La2HfZrO7 [Imma] / MACE-MPA-0 (machine-learned potential) / atomic volume 14.5 A^3/atom
Sn2NiPtZr2 [R3m] / GGA-PBE (remark: without LO-TO splitting) / highest-frequency Γ mode without LO–TO splitting 219 cm-1
ordered H2Cd0.5Zn0.5O2 [P2/m] / LDA / hole effective mass (harmonic mean over directions) 1.178 m_0
ordered PdSi0.5Ge0.5 [Pmc21] / r²SCAN (remark: doubtful: it includes the strain energy of another functional's geometry) / alloy formation enthalpy from the Pnma parent compounds PdSi and PdGe 14.24 meV atom⁻¹
La2Sb [I4/mmm] / r²SCAN / N(E) within ~0.4 eV of E_F 1.019 states/eV per atom
CuCa2O2Br2, Te substitutional on Br in a sheet, 1 in 8 / optB88-vdW (remark: doubtful) / electron work function 5.70 eV
zinc metastannate(001) slab [C2/m], 17.6 Å film / SevenNet-0 (machine-learned potential) / surface energy σ 0.56 J/m²
ordered Cd0.8Hg0.2S [R3m] / MACE-MPA-0 (machine-learned potential) / bulk modulus B_0 51 GPa
SnKCsCl6(110) slab [F-43m], 11.1 Å film / PBE0@PBE / conduction band minimum below the vacuum level 3.91 eV
Cu2ClBr [Pmc21], (010) surface, 19.8 Å film / GGA-PBEsol / surface energy σ -0.09 J/m²
Ta2LiAgO6 [R3], Pb substitutional on Li, 1 in 4 / GGA-PBE / unit-cell parameter a 5.560 Å / lattice constant c 13.95 Å / average nearest-neighbor distance at the 6-coordinate dopant site 2.611 Å / relative variation of the volume per atom 4.711 %
ordered WGe0.5Si1.5(010) slab [Amm2], 4.6 Å film / GGA-PBE / surface energy σ 2.00 J/m²
ZnS [R3m], (11-20) surface, 7.7 Å film / GGA-PBE / IP 6.17 eV [experiment: ZnS (phase not stated): ionisation energy = 7.5 eV]
β-quartz silica / GGA-PBE (remark: doubtful: it includes the strain energy of another functional's geometry) / E_form -2.68 eV per atom [experiment: SiO2 (phase not stated): formation enthalpy = -910.9 kJ/mol (298.15 K, solid)]
Al4C2Si(11-20) slab [R-3m], 7.1 Å film / GGA-PBE / IP 4.14 eV
ordered GaP0.5Sb0.5(11-20) slab [R3m], 8.3 Å film / r2SCAN+D3(BJ)-ATM / IP 5.07 eV
C14 Mn2Ta / GGA-PBEsol / atomic volume 12.7 A^3/atom [experiment: volume = 13.26 Å³/atom (diffraction)]
hafnium germanate [Cmmm] / GGA-PBEsol / unit-cell parameter a 6.500 Å / b lattice parameter 6.627 Å / lattice constant c 3.043 Å / density 7.983 g/cm^3 / average nearest-neighbour interatomic distance 1.937 Å / mean nearest-neighbour (NN) distance of germanium for a coordination number of 6 1.933 Å
ordered TaMoS2.5Te1.5 [Cm], In substitutional on Mo (12-fold site), 25% In / PBE+D3(BJ) (remark: doubtful: the average over energy may be far from the value at the Fermi level itself, and can even change the other way) / N(E) within ~0.4 eV of E_F 0.334 states/eV per atom
Sn3Pt2 [P63/mmc] / GGA-PBEsol / calculated band-gap energy 0.00 eV
Al4Ag3 [C2/m] / EAM (force field) (remark: doubtful: it relaxed to a cell whose proportions differ from the given one's by over 8%; without LO-TO splitting) / highest-frequency Γ mode without LO–TO splitting 271 cm-1
Zn3SSe2 [P63mc] / RPBE / atomic volume 24.1 A^3/atom
L11 NiCu [R-3m], (11-20) surface, 7.4 Å film / GGA-PBE (remark: doubtful: it includes the strain energy of another functional's geometry) / surface energy σ 2.03 J/m²
B2 MgAg [Pm-3m], (110) surface, 9.3 Å film / PET-MAD-S 1.6 (machine-learned potential) / surface energy σ 0.97 J/m²